Si2C6H18S (C2/c): calculated and measured properties

Volume: calculated: rVV10 9.726 Å³/atom; PET-MAD-S 1.6+D3(BJ) (machine-learned potential) 9.729 Å³/atom; r2SCAN+rVV10 9.84 Å³/atom; DFT-r2SCAN 10.93 Å³/atom; r2SCAN+D3(BJ) 9.791 Å³/atom; HSE06+D3 9.982 Å³/atom | lab: 10.43 Å³/atom (100 K, diffraction)